## ordered Si₀.₅Ge₀.₅ [R3m, No. 160], in the SiSn lattice
DFT (PBE) results
remark: doubtful
density of states within about 0.2 eV of the Fermi level: 0.049 states/eV per atom

## ThAs2 [P4/nmm]
r²SCAN+SOC results
energy of formation: -1.22 eV/atom

## AlNb₈Ni₂Si [P422, No. 89]
DFT (PBE) results
remark: doubtful: it includes the strain energy of another functional's geometry
energy of formation: -0.25 eV/atom

## TlCoTiF7 [Cmcm]
r2SCAN meta-GGA results
net moment: 0.30 μB/atom

## ordered Hf₀.₂₅Zr₀.₂₅Ti₀.₅O₂ [P2, No. 3]
DFT (PBE) results
energy of formation: -3.22 eV/atom

## ordered Sn₀.₇₅Si₀.₂₅C [P4̄3m, No. 215], ordered, space group P4̄2m
vdW-DF-cx results
remark: doubtful: it includes the strain energy of another functional's geometry
energy relative to the P-43m order: 0.001 meV/atom

## B1 OZn, ε_biax = +1.6% in the (001) plane, all other strains zero
RPBE results
mean electron mass: 0.19 m_e
experimental value: unstrained OZn (wurtzite, P63mc): electron mass 0.24 m_e

## NbO2 [P42/mnm], on the lattice of VO2
HSE06 hybrid DFT results
calculated band gap: 0.00 eV
experimental value: unstrained NbO2 (I41/a): band gap 0.88 eV

## Co₃Fe₅ [Im3̄m, No. 229], -0.8% equibiaxial strain in (001)
DFT (PBEsol) results
density of states within about 0.2 eV of the Fermi level: 0.503 states/eV per atom
spin polarisation near the Fermi level: -35.47 %
largest spin moment on one atom: 2.643 μB
energy relative to the unstrained cell: 1.458 meV/atom
mean in-plane stress, positive in tension: -2.488 GPa

## Ta3WC4 [R-3m], at 20 GPa
PBE+rVV10L results
calculated band gap: 0.00 eV

## CoFe₂Ni₂ [I4mm, No. 107]
MACE-MPA-0 (machine-learned potential) results
lowest optical phonon at the zone centre (negative if imaginary): 111.2 cm⁻¹

## In₃N₇Sc₄ [C2/m, No. 12]
DFT (PBE) results
remark: without LO-TO splitting
top optical phonon: 557 cm-1

## wurtzite CdS
HSE06 hybrid DFT results
calculated smallest direct gap: 2.307 eV
experimental value: band gap 2.42 eV (bulk)

## BaMnSn2 [I4/mmm]
HSE03 results
largest spin moment on one atom: 4.122 μB

## BiBr₃ [C2/m, No. 12]
PBE+D3(BJ) results
lowest optical phonon at the zone centre (negative if imaginary): 35.30 cm⁻¹
mean electronic relative permittivity: 4.829
long-wavelength refractive index (mean over directions): 2.197

## Ba₂O₉PbSn₃ [P4/mmm, No. 123]
DFT (PBEsol) results
remark: doubtful: it includes the strain energy of another functional's geometry
energy of formation: -1.86 eV/atom

## MnTe [P6₃/mmc, No. 194], -1% equibiaxial strain in (0001)
DFT (PBE) results
largest spin moment on one atom: 4.492 μB
energy relative to the unstrained cell: 1.412 meV/atom
mean in-plane stress, positive in tension: -0.896 GPa
experimental value: MnTe (P63/mmc): ordered moment 4.62 μB (for Mn, at 2 K, by neutron diffraction, on a single crystal)

## ordered W₀.₅Mo₀.₅S₂, 2D sheet, biaxial in-plane strain ε = +1%
GLLB-SC results
calculated band gap: 1.96 eV

## GdP₂Pd₂ [I4/mmm, No. 139]
WC results
remark: doubtful
density of states within about 0.2 eV of the Fermi level: 0.357 states/eV per atom
spin polarisation near the Fermi level: -17.39 %

## WTe2 [Pa-3]
AM05 results
calculated band gap: 0.00 eV
experimental value: WTe2 (1T' monolayer, Pmn21): band gap 0.06 eV (monolayer, film, doped, ARPES)

## AgAlK₄Sn₂ [C2/m, No. 12]
DFT (PBE) results
remark: doubtful: the gap is so narrow that the bands may be inverted
mean electron mass: 0.32 m_e

## Hf₃O₆Sr [P4/mmm, No. 123]
MACE-MPA-0 (machine-learned potential) results
remark: without LO-TO splitting
top optical phonon: 741 cm-1

## ordered MnS₀.₅Te₀.₅ [R3̄m, No. 166], uniaxially strained by -1.2% along [0001]
DFT (PBEsol) results
net moment: 0.00 μB/atom

## ordered Ta₀.₅Nb₀.₅P [Imm2, No. 44], uniaxially strained by -0.5% along [100]
DFT (PBEsol) results
remark: doubtful: the k-mesh, or the interpolation on it, may be too coarse; without LO-TO splitting
top optical phonon: 401 cm-1

## Ga3AsP2 [Imm2]
DFT (PBEsol) results
volume: 20.9 Å³/atom

## CdZn3SeTe3 [P3m1], at 4.5 GPa
Stillinger-Weber (force field) results
lowest optical phonon at the zone centre (negative if imaginary): 43.51 cm⁻¹

## AgAuCd₄Li₂ [R3m, No. 160]
DFT (PBEsol) results
volume: 17.6 Å³/atom

## ordered ZnS₀.₂₅Se₀.₅Te₀.₂₅ [Pmm2, No. 25]
MACE-MPA-0 (machine-learned potential) results
energy of formation: -0.66 eV/atom

## B₂Ga₂N₃P [Pmm2, No. 25], P = 2 GPa
r2SCAN meta-GGA results
mean electron mass: 0.40 m_e

## GeSiO4 [P63], at 9 GPa
DFT (PBE) results
volume: 14.6 Å³/atom

## CoPd2NiGe4 [Pm], +1% biaxial strain in the (001) plane
AM05 results
density of states within about 0.2 eV of the Fermi level: 0.334 states/eV per atom

## AlB2-type B₂Zr [P6/mmm, No. 191]
TPSS results
density of states within about 0.2 eV of the Fermi level: 0.104 states/eV per atom